Q: What does SCAN give for Cd substituting for Ge (5-fold site) in CaGe2O5 in Pbam (1 in 8)?
A: The computed widest band gap in the vicinity of the Fermi level is 2.772 eV and the computed gap between the highest occupied and lowest unoccupied levels is 0.458 eV.

Task: estimate the HSE06 result for substitutional scandium on the tungsten site in h-tungstia in #191 (1 in 6) (remark: doubtful: the moment doesn't fit the electron count, so bands are partly filled on this k-mesh).
Answer: computed widest band gap in the vicinity of the Fermi level 0.767 eV, computed gap between the highest occupied and lowest unoccupied levels 0.000 eV, net μ_spin per cell 0.500 μ_B and largest single-site spin moment (m_max) 0.344 μ_B
As measured, WO3 (P6/mmm) has a band gap of 2.81 eV (nanostructure, UV-vis diffuse reflectance).

Q: What does HSE06 give for substitutional bismuth on the germanium site in ordered Ge0.125Si0.875 in #115 (1 in 4)?
A: The computed widest band gap in the vicinity of the Fermi level is 0.662 eV and the computed gap between the highest occupied and lowest unoccupied levels is 0.000 eV.

Task: estimate the HSE06 result for substitutional magnesium on the lithium site in dilithium peroxide in #12 (1 in 24).
Answer: computed widest band gap in the vicinity of the Fermi level 3.182 eV, computed gap between the highest occupied and lowest unoccupied levels 3.182 eV, net μ_spin per cell 1 μ_B and largest single-site spin moment (m_max) 0.496 μ_B
When undoped LiO (P63/mmc) is measured, the optical gap is 3.0 eV (powder, 295 K, UV/Vis diffuse reflectance).

Q: What does HSEsol give for F substituting for O in PNO in Cc (1 in 12) (remark: doubtful)?
A: The computed widest band gap in the vicinity of the Fermi level is 2.718 eV.

Q: What does HSE06 give for a neutral indium-on-aluminum antisite defect in indium gallium aluminum nitride InGaAlN3 in #186 (48-atom cell)?
A: The computed widest band gap in the vicinity of the Fermi level is 2.059 eV and the computed gap between the highest occupied and lowest unoccupied levels is 2.059 eV.

Task: estimate the HSE06 result for substitutional fluorine on the oxygen site (next to 1 Ga and 1 Nb) in barium gallium niobium oxide Ba2GaNbO6 in #123 (1 in 24) (remark: doubtful: the k-mesh, or the interpolation on it, may be too coarse).
Answer: computed widest band gap in the vicinity of the Fermi level 1.701 eV, net μ_spin per cell 0.500 μ_B and largest single-site spin moment (m_max) 0.132 μ_B

Q: What does HISS give for Bi substituting for Se in Be3ZnSe4 in P-43m (1 in 32)?
A: The computed widest band gap in the vicinity of the Fermi level is 1.536 eV, the computed gap between the highest occupied and lowest unoccupied levels is 1.224 eV, the net μ_spin per cell is 1 μ_B and the largest single-site spin moment (m_max) is 0.192 μ_B.